| crystal | symmetry | case | method | remark | result | observed |
|---|---|---|---|---|---|---|
| MgZrF6 | Fm-3m | - | DFT (PBEsol) | - | volume 15.9 Å³/atom | - |
| TaYBa2O6 | C2/m | lattice fixed to that of Ba2LaTaO6 | MGGAC | - | theoretical smallest direct gap 4.042 eV | unstrained TaYBa2O6 (Fm-3m): band gap 4.6 eV (powder, diffuse reflectance) |
| Ag2CdSiS4 | Pmn21 | +2.4% shear strain between [010] and [100] | PET-OMAD-S (machine-learned potential) | - | energy relative to the unstrained cell 0.558 meV/atom; shear stress 0.361 GPa | - |
| Co4WMoAl6 | I4/mmm | - | revTPSS | doubtful: it includes the strain energy of another functional's geometry | formation energy -0.38 eV/atom | - |
| vulcanite CuTe | Pmmn | +4.5% isotropic strain within the (001) plane | r²SCAN+D3(BJ) | without LO-TO splitting | highest zone-center phonon frequency 183 cm-1 | - |
| GaCuV2 | P4/mmm | - | r2SCAN meta-GGA | - | density 7.542 g/cm³; mean distance to the nearest neighbour 2.531 Å; lattice constant a 3.580 Å; lattice constant c 4.040 Å; mean distance from the Ga site to its 12 nearest neighbours 2.643 Å | - |
| 15R-ZnS | - | [1-100] axis strained uniaxially by -4.5% | r2SCAN meta-GGA | - | volume 19.2 Å³/atom | unstrained ZnS (15-layer polytype, R3m): volume 19.85 Å³/atom (diffraction) |
| Ba2P | Fm-3m | - | HSEsol | - | lowest optical phonon at the zone centre (negative if imaginary) 77.88 cm⁻¹ | - |
| Au6In | C2/m | - | HISS | - | volume 17.9 Å³/atom | - |
| Fe2Pb2OS2F2 | I4/mmm | under 6 GPa | r2SCAN meta-GGA | doubtful: two programs disagree under PBEsol | spin polarisation near the Fermi level -97.72 %; largest spin moment on one atom 3.387 μB | - |
| HfAlSi | P-62m | - | DFT (PBEsol) | - | elastic constant C33 197.1 GPa; elastic constant C44 66.56 GPa; Poisson's ratio (Hill average) 0.370; longitudinal speed of sound in a polycrystal 4.826 km/s; transverse speed of sound in a polycrystal 2.191 km/s; elastic Debye temperature 290.5 K | - |
| SnGe2SiO8 | P-4 | - | MACE-MPA-0 (machine-learned potential) | - | formation energy -2.00 eV/atom | - |
| Ga2PdPtTi2 | P-6m2 | - | DFT (PBEsol) | without LO-TO splitting | highest zone-center phonon frequency 296 cm-1 | - |
| SiGe4C | P3m1 | - | LDA+SOC | - | density of states within about 0.2 eV of the Fermi level 0.088 states/eV per atom | - |
| ordered In0.5Al0.5Sb | R3m | -1.5% isotropic strain within the (0001) plane | r2SCAN meta-GGA | - | volume 31.6 Å³/atom | - |
| GaGeIO6 | P312 | - | evGW0@r²SCAN | - | theoretical band gap 3.12 eV | - |